- ilmenite-type ZnTiO3 in R-3: r²SCAN (remark: without LO-TO splitting) ω_max(Γ) 705 1/cm
- AlGaBeSe4 in I-4, no. 82, -1.6% equibiaxial strain in (001): B3LYP+SOC (remark: without LO-TO splitting) ω_max(Γ) 461 1/cm
- Pd4Mg3Al in I4/mmm: PET-OMat-S (machine-learned potential) (remark: without LO-TO splitting) ω_max(Γ) 303 1/cm
- In2GaAsPSb in Cm: SOGGA (remark: without LO-TO splitting) ω_max(Γ) 341 1/cm
- LiHfPtAl in F-43m: PBEsol (remark: without LO-TO splitting) ω_max(Γ) 414 1/cm
- dicobalt nitride in Pnnm, no. 58, shear strain of +1.8% between the [001] and [100] directions: PET-OMAD-S (machine-learned potential) (remark: without LO-TO splitting) ω_max(Γ) 651 1/cm
- Hg5Se4Te in R3m, +2.4% uniaxial strain along [0001]: PBEsol (remark: without LO-TO splitting) ω_max(Γ) 170 1/cm
- ZnRu2Cr in Fm-3m, no. 225, under 10 GPa: PET-MAD-S 1.6 (machine-learned potential) (remark: without LO-TO splitting) ω_max(Γ) 244 1/cm
- AlCo2Mn in Fm-3m, no. 225: LDA (remark: without LO-TO splitting) ω_max(Γ) 366 1/cm
- Cu2BeGeSe4 in I-42m, no. 121: PET-OMAD-S (machine-learned potential) (remark: without LO-TO splitting) ω_max(Γ) 501 1/cm
- ScZrGe4 in F-43m: LDA (remark: without LO-TO splitting) ω_max(Γ) 238 1/cm
- ZrSn2S5Se in P3m1: r²SCAN+D3(BJ) (remark: without LO-TO splitting) ω_max(Γ) 354 1/cm
- Ta2W2Re in I4mm: r²SCAN (remark: without LO-TO splitting) ω_max(Γ) 215 1/cm
- In4GaP2As3 in I-4m2, no. 119: PET-MAD-S 1.6 (machine-learned potential) (remark: without LO-TO splitting) ω_max(Γ) 329 1/cm
- tungsten diarsenide in C2/m, no. 12, +1% axial strain in the [010] direction: PET-OMat-S (machine-learned potential) (remark: without LO-TO splitting) ω_max(Γ) 291 1/cm
- Al2Re3Si4 in C2, no. 5: PET-MAD-S 1.6 (machine-learned potential) (remark: without LO-TO splitting) ω_max(Γ) 444 1/cm
- GaIrSrBa in R3m, no. 160: PET-MAD-S 1.6 (machine-learned potential) (remark: without LO-TO splitting) ω_max(Γ) 200 1/cm
- Ga3InP2As2 in P3m1, no. 156, under 2 GPa: HSE06 (remark: without LO-TO splitting) ω_max(Γ) 384 1/cm
- PbHfGe2O8 in Pmmm, no. 47: r²SCAN (remark: without LO-TO splitting) ω_max(Γ) 785 1/cm
- nickel(II) niobate in C2/m, no. 12: PBEsol (remark: without LO-TO splitting) ω_max(Γ) 820 1/cm; vs measured: NiNb2O6 (columbite, orthorhombic, Pbcn): highest zone-centre phonon 882 cm⁻¹ (powder, 300 K, micro-Raman)
- Sn2Ru in I4/mcm, no. 140, +2% equibiaxial strain in (110): r²SCAN (remark: without LO-TO splitting) ω_max(Γ) 214 1/cm
- V4CP2N in P-3m1: PET-OMat-S (machine-learned potential) (remark: without LO-TO splitting) ω_max(Γ) 651 1/cm
- CdSr2PSb in Cmc21, no. 36: PET-OMat-S (machine-learned potential) (remark: without LO-TO splitting) ω_max(Γ) 222 1/cm
- HfMgK2Te4 in I-42m, no. 121: vdW-DF2 (remark: without LO-TO splitting) ω_max(Γ) 233 1/cm